First-principles data

In experiments on TaN (P-62m), the volume is 11.34 Å³/atom (diffraction).
Q: What does PBE give for tantalum(III) nitride [#189]?
A: The V/N is 11.5 Å^3/atom.

Task: estimate the PBEsol result for the (100) Co1 Ge2 Ir1 surface [#4] (9.5 Å thick film).
Answer: vacuum work function 4.73 eV

Q: What does WC give for a neutral Al-on-Cu antisite in Ti2CuAl [Pmmm] (32-atom cell, from the pure elements) (remark: doubtful: it includes the strain energy of another functional's geometry)?
A: The E_form is -0.67 eV.

Task: estimate the PBE result for the (11-20) ordered Ge0.25Si0.75 surface [#160] (3.9 Å thick hydrogen-passivated film).
Answer: distance between the slab's top and bottom atomic planes, not counting H 1.955 angstrom and shortest distance between non-H atoms 2.352 angstrom

Task: estimate the PBEsol result for ordered In0.5Ga0.5AlO3 [#146].
Answer: static k value 13.0

Task: estimate the r2SCAN+D3(BJ) result for Cd3Hg3Se2Te4 [P1].
Answer: computed energy of the lowest unoccupied state relative to the highest occupied state 0.018 eV

Task: estimate the r2SCAN+rVV10 result for the (0001) Al1 Sc3 surface [#194] (9.9 Å thick film).
Answer: DOS within ~0.2 eV of E_F 1.443 states/eV per atom

Q: What does PBEsol+D3(BJ) give for the (11-20) C1 Ge2 Si2 Sn1 surface [#156] (7.6 Å thick film)?
A: The IP is 4.71 eV.

Q: What does rev-vdW-DF2 give for Nb1 S3 Se1 W1 [#156] (remark: doubtful)?
A: The DOS within ~0.4 eV of E_F is 0.396 states/eV per atom.

Q: What does PET-MAD-S 1.6 (machine-learned potential) give for ordered Zr5Al0.5Ga0.5Sn3 [#162]?
A: The excess enthalpy over a mechanical mixture of P63/mcm Zr5AlSn3 and P63/mcm Zr5GaSn3 is 1.203 meV atom⁻¹.

Q: What does PET-OMat-S (machine-learned potential) give for a neutral Co vacancy in MoRu2Co [P4/mmm] (32-atom cell, from the pure elements)?
A: The E_form is 2.53 eV.

Q: What does PBEsol+D3(BJ) give for the (001) ordered Ge0.5Si0.5O2 surface [#4] (21.4 Å thick film)?
A: The CBM depth below vacuum is 5.41 eV.

Task: estimate the PBE result for Nb1 O8 Sc1 Ta1 Y1 [#3] (remark: doubtful: it includes the strain energy of another functional's geometry).
Answer: formation energy -3.15 eV/atom

Q: What does HSE06@PBE give for the (110) vacancy-ordered double perovskite cesium chlorostannate surface (14.6 Å thick film)?
A: The CBM depth below vacuum is 4.13 eV.

Q: What does PBE give for the (11-20) Ca1 F2 Hf1 O2 surface [#160] (5.6 Å thick film)?
A: The IP is 7.19 eV.

Task: estimate the PBE result for the (110) cubic gallium monoarsenide surface (10.2 Å thick film).
Answer: mean nearest-neighbour distance 2.482 angstrom, film thickness (nucleus to nucleus) 8.627 angstrom and minimum atomic pair distance r_min 2.464 angstrom

When LiCoO2 (R-3m) is measured, the work function is 4.36 eV (p-type).
Task: estimate the PBE result for the (11-20) O3-lithium cobalt dioxide surface (7.1 Å thick film).
Answer: vacuum work function 4.38 eV

Q: What does WC give for a neutral gallium-on-aluminum antisite defect in ordered In0.5GaAl0.5O3 [#146] (40 atoms per supercell, pure elements as reference) (remark: doubtful: it includes the strain energy of another functional's geometry)?
A: The E_form is 2.97 eV.

Q: What does r2SCAN+rVV10 give for ordered Mg0.25Zn0.625Cd0.125O [#1]?
A: The direction-averaged hole mass m_h (harmonic mean) is 0.786 mₑ.

Task: estimate the PBE result for substitutional tantalum on the tungsten site in hP12-tungsten diboride [#194] (Ta doping level: 25%) (remark: doubtful: the average over energy may be far from the value at the Fermi level itself, and can even change the other way).
Answer: DOS within ~0.4 eV of E_F 0.271 states/eV per atom

Task: estimate the PBEsol result for a (11-20)-cut slab of Pb1 Tl1 (approx. thickness: 10 Å, orientation: {110} (parent cubic basis), substitution: Cd for outermost Pb).
Answer: DOS within ~0.2 eV of E_F 0.591 states/eV per atom

Q: What does PBEsol give for ordered La3AgSi0.5Ge0.5S7 [#143]?
A: The direction-averaged hole mass m_h (harmonic mean) is 1.096 mₑ and the excess enthalpy over a mechanical mixture of P63 La3AgSiS7 and P63 La3AgGeS7 is 0.171 meV atom⁻¹.

Q: What does LDA give for a sheet of ZrPI [P3m1] (2 layers)?
A: The average electron effective mass is 0.55 mₑ.

Q: What does PBE+D3(BJ) give for a neutral molybdenum monovacancy in ordered W0.5Mo0.5Se2 [#187] (24 atoms per supercell, pure elements as reference)?
A: The E_form is 5.30 eV.

Task: estimate the PBE result for a neutral molybdenum-on-selenium antisite defect in a sheet of molybdenum(IV) selenide (with -1% equibiaxial in-plane strain applied to a 36-atom cell).
Answer: thickness d from the bottommost to the topmost atom 3.645 angstrom, average outward displacement of the defect's nearest neighbors 0.004 angstrom and maximum atomic displacement in the host lattice 0.161 angstrom

Task: estimate the r2SCAN+D3(BJ) result for a sheet of In2TeSe [R3m] (1 layer) (remark: doubtful).
Answer: IP 5.55 eV

Q: What does PET-MAD-S 1.6 (machine-learned potential) give for ordered Hf2Zr0.5Ti0.5N2 [#6]?
A: The formation energy is -1.57 eV/atom.

Task: estimate the PBEsol result for the (100) B2 Te5 surface [#87] (3.8 Å thick film) (remark: doubtful: the cell's symmetry or starting geometry may have kept it from a lower structure).
Answer: vacuum work function 5.13 eV

Q: What does HSE06@PBE give for the (11-20) Pb1 Sn1 Te2 surface [#166] (9.0 Å thick film)?
A: The CBM depth below vacuum is 3.72 eV.

Task: estimate the PET-OMat-S (machine-learned potential) result for the (001) B20 cobalt monogermanide surface [#198] (6.9 Å thick film).
Answer: specific surface energy 1.26 J m-2

Task: estimate the PBEsol result for the (10-10) N2 Ti1 W1 surface [#164] (4.9 Å thick film).
Answer: vacuum work function 4.32 eV

Task: estimate the PBE result for the (110) Ge1 Mo1 Si1 surface [#107] (11.6 Å thick film).
Answer: vacuum work function 4.18 eV